First-principles data

Calculations on a 2D sheet of Te2As2S in R-3m (layer count 3) with HSE12s yield a valence band maximum below the vacuum level of 5.07 eV. Calculations on the (110) surface of Cu5Al4 in I4/mmm (22.2 Å film) with DFT (PBEsol) (remark: doubtful) yield a near-Fermi-level density of states (DOS, window half-width ≈ 0.2 eV) of 0.328 states/eV per atom. Calculations on a (110) slab of CaHe2ZrF6 in Fm-3m (thickness t = 9.0 Å) with hybrid DFT (HSE06) yield a calculated smallest valence-to-conduction band gap at the same k-point of 7.220 eV. With DFT (PBEsol), we obtain for Au6Ba2Ge3 in P-62m a near-Fermi-level density of states (DOS, window half-width ≈ 0.4 eV) of 0.392 states/eV per atom, a G_H of 10.92 GPa, a VRH-averaged elastic modulus E of 31.17 GPa, a C11 of 121.9 GPa, a C12 of 69.76 GPa and a C13 of 45.47 GPa. With HISS+SOC, we obtain for a (110) slab of GaRh2Ta in P4/mmm (thickness t = 8.1 Å) a near-Fermi-level density of states (DOS, window half-width ≈ 0.2 eV) of 0.520 states/eV per atom. With DFT (r2SCAN), we obtain for Cu2Ag7 in P-1 a ΔH_f of 0.07 eV/atom. With MACE-MPA-0 (machine-learned potential), we obtain for Zn2SiO4 in I-42m a bulk modulus K of 100 GPa. With DFT-LDA, we obtain for Mo(Ti) (6-fold site) in NiTi2 in Fd-3m (1-in-16 replacement) (remark: doubtful: it includes the strain energy of another functional's geometry) a ΔE_sub of 0.38 eV. With DFT (r2SCAN), we obtain for L12 Cu3Pd a near-Fermi-level density of states (DOS, window half-width ≈ 0.4 eV) of 0.359 states/eV per atom. With DFT (r2SCAN), we obtain for Fe(Co) (site 1 of 2) in Co3Ru3Ta2 in Pmm2 (1-in-12 replacement) a spin polarization ratio near the Fermi energy of -37.53 % and a largest single-site spin moment (m_max) of 2.568 μB. Calculations on Ag4PtCu4 in I4/mmm with DFT (PBEsol) yield a near-Fermi-level density of states (DOS, window half-width ≈ 0.4 eV) of 0.285 states/eV per atom. Calculations on In2CuAgSe4 in I-42m with hybrid DFT (HSE06) yield a calculated band gap E_g of 0.61 eV. In the lab, In2CuAgSe4 (alloy, I-42d) shows a band gap of 1.14 eV (film, optical absorption). With r2SCAN+SOC, we obtain for Sb(Sn) (site 4 of 5) in ordered Sn0.4375Ge0.125Si0.4375 in P2 (1-in-14 replacement) (remark: doubtful: it includes the strain energy of another functional's geometry) a ΔE_sub of 0.68 eV. Calculations on the (110) surface of Sc4PS4 in I4/m (5.8 Å film) with DFT (PBEsol) yield a near-Fermi-level density of states (DOS, window half-width ≈ 0.2 eV) of 0.585 states/eV per atom. Calculations on neutral V(Cd) in ordered Mg0.25Cd0.25Zn0.5O in Cmmm (32-atom cell, μ_i = μ_i(pure element)) with PET-OMat-S (machine-learned potential) yield a formation energy E_f of 3.45 eV. With DFT (r2SCAN), we obtain for Cd3Zn3Te2S2Se2 in Cm a ΔH_f of -0.71 eV/atom.